Simulation summary

Calculations on Mo3WS2Se6 (Cm, no. 8) (-1.5% (100) biaxial strain) with GLLB-SC yield a calculated band gap of 1.41 eV.

With LAK, we obtain for Al2BiLaO6 (R32, no. 155) a calculated band gap of 3.37 eV.

With WC+SOC, we obtain for In2Bi (P6/mmm) a calculated band gap of 0.00 eV.

In the lab, unstrained SnPbO3 (Fd-3m) shows a band gap of 2.8 eV (powder, UV-vis diffuse reflectance). With LDA, we obtain for SnPbO3 (Amm2) (-3.6% biaxial strain in the (001) plane, other dimensions held) a calculated band gap of 2.15 eV.

With WC, we obtain for NbAlO4 (Pnc2, no. 30) (-2.25% (100) biaxial strain) a calculated band gap of 3.08 eV.

With GLLB-SC, we obtain for Ga2Tl2SeTe3 (Fmm2, no. 42) ([100] axis strained uniaxially by +0.75%) (remark: doubtful: the k-points may have missed a band edge, or a crossing of bands) a calculated band gap of 0.90 eV.

With r2SCAN, we obtain for GeSiC2 (R3m) a calculated band gap of 1.74 eV.

Calculations on AlGaInN3 (P3m1, no. 156) (uniaxial [0001] strain of +3.6%, laterally clamped) with HSE06@PBE yield a calculated band gap of 1.26 eV.

With HSE06@PBE, we obtain for Mo3WSe2Te6 (P3m1, no. 156) (uniaxial [0001] strain of +1.5%, laterally clamped) a calculated band gap of 0.78 eV.

Experimentally, unstrained CoFe (phase not stated) has a band gap of 0 eV (metallic, no gap). Calculations on B2 CoFe (Pm-3m) (-3% biaxial strain in the (001) plane) with PBE yield a calculated band gap of 0.00 eV.

With PBE, we obtain for Sr3TiRu2O9 (Cmmm) (+2.25% uniaxial strain along [100]) a calculated band gap of 0.00 eV.

Calculations on Ge4SSe7 (Pm) with r2SCAN+D3(BJ) (remark: doubtful: the gap is so narrow that the bands may be crossed or inverted) yield a calculated band gap of 0.05 eV.

In experiments on Si0.5Ge0.5 (alloy, amorphous), the optical gap is 1.45 eV (film, hydrogenated a-Si,Ge:H, about 50 at.% Ge, glow discharge, Tauc plot). With HSE06, we obtain for zinc-blende SiGe (F-43m) a calculated band gap of 1.14 eV.

Measurements on unstrained AlP (F-43m) find a band gap of 2.42 eV (298 K). With GW (G0W0@PBE), we obtain for 2H-AlP ([11-20] axis strained uniaxially by +2%) a calculated band gap of 2.46 eV.

Calculations on CuCoZr2 (Pm, no. 6) ([001] axis strained uniaxially by +1.5%) with r2SCAN yield a calculated band gap of 0.00 eV.

Calculations on Mo2SSe3 (P-6m2, no. 187) (-1% (0001) biaxial strain) with HSE06@PBE yield a calculated band gap of 0.86 eV.

Calculations on MgCdS2 (P3m1) (+1% uniaxial strain along [1-100], other dimensions held) with PBE yield a calculated band gap of 1.88 eV.

With HSE06@PBE, we obtain for Hg4Mg2S5Se (P3m1, no. 156) a calculated band gap of 0.96 eV.

Calculations on a sheet of SnSc2Se4 with HSE06 yield a calculated band gap of 0.81 eV.

Calculations on 1T-VTe2 (P-3m1) (on the lattice of PtTe2) with LDA yield a calculated band gap of 0.00 eV.

With r2SCAN+rVV10, we obtain for MoSnTe4 (P-3m1, no. 164) a calculated band gap of 0.00 eV.

In experiments on MoC (phase not stated) at ambient pressure, the band gap is 0 eV (a metal, no gap). With r2SCAN, we obtain for MoC (P63/mmc, no. 194) (P = 10 GPa) a calculated band gap of 0.00 eV.

With PBE, we obtain for SnGe3Si2N8 (Pm, no. 6) a calculated band gap of 2.22 eV.

With LDA, we obtain for CuNiZr (P-62m, no. 189) a calculated band gap of 0.00 eV.